First-principles data

We ran HSE06@PBE on BaCaHf₂O₆ [P4/mmm] (at the lattice parameters of BaPbHf₂O₆) and found that its computed direct gap E_g,dir is 5.718 eV. We ran PBE on CaBi2SnO6 [R-3] and found that its electron band mass is 0.59 m_0. We ran PBE on cobalt monotelluride (CoTe) [P6₃/mmc] (under 2 GPa) and found that its N(E) within ~0.2 eV of E_F is 0.808 states/eV per atom and its average band velocity magnitude at E_F is 3.562 10⁵ m/s. When a two-dimensional crystal of W₂SeTe₃ (uniaxial strain ε_yy = +3%, y in-plane and ⊥ shortest lattice vector) is calculated with LDA (remark: doubtful), the CBM depth below vacuum is 3.80 eV. When tetragonal barium metatitanate [P4mm] (+2% biaxial strain parallel to (001)) is calculated with PBEsol (remark: doubtful), the maximum first-shell bond length around titanium is 2.084 Å. We ran PBE on TaNbP2 [P3m1] and found that its N(E) within ~0.4 eV of E_F is 0.545 states/eV per atom. When c-boron monophosphide (+1.2% biaxial strain parallel to (110)) is calculated with PBEsol, the lowest q = 0 optical phonon frequency ν_opt (minus sign if imaginary) is 784.9 cm⁻¹, the mean electronic dielectric constant ε_∞ is 9.354 and the n_∞ (orientational average) is 3.058. Experimentally, unstrained BP (F-43m) has a refractive index of 3 (at 632.8 nm, 298 K, Brewster angle). Experimentally, unstrained BP (zinc-blende, F-43m) has an electronic permittivity of 8.2. When a sheet of W2Se3S (+2% biaxial strain in its plane) is calculated with WC, the ionization potential is 5.34 eV. We ran PBE on a two-dimensional crystal of gallium monoselenide (GaSe) and found that its computed direct gap E_g,dir is 1.909 eV. When HgBe₃S₂Te₂ [P3m1] is calculated with PET-OMat-S (machine-learned potential), the C44 is 27.65 GPa. We ran PBE on Co6Pd [P-3m1] and found that its net magnetic moment μ is 1.43 μ_B/atom. When InPbTe [R-3m] (under 4.5 GPa) is calculated with rev-vdW-DF2, the unit cell dimension a is 4.302 Å, the c lattice constant is 37.66 Å, the D_calc is 7.422 g/cm³, the average distance from each atom to its closest neighbor is 2.828 Å, the minimum first-shell distance around Te is 2.840 Å and the maximum first-shell bond length around tellurium is 2.840 Å. When Ga₂TeSe [P3m1] is calculated with LDA, the computed direct gap E_g,dir is 0.276 eV. Experimentally, GaTe0.5Se0.5 (alloy, monoclinic, C2/m) has a band gap of 1.8 eV (nanostructure, photoluminescence). When CsCl-type LaAg [Pm-3m] is calculated with r2SCAN, the unit cell dimension a is 3.816 Å, the D_calc is 7.373 g/cm³ and the average distance from each atom to its closest neighbor is 3.305 Å. When it is measured, a = 3.79 Å (CsCl type). When γ′-NbCo₃ (-1% biaxial strain parallel to (001)) is calculated with PET-OMAD-S (machine-learned potential) (remark: without LO-TO splitting), the top zone-centre optical mode is 264 cm⁻¹. We ran SevenNet-l3i5 (machine-learned potential) on YNbCoAu [Amm2] and found that its lowest q = 0 optical phonon frequency ν_opt (minus sign if imaginary) is -96.85 cm⁻¹.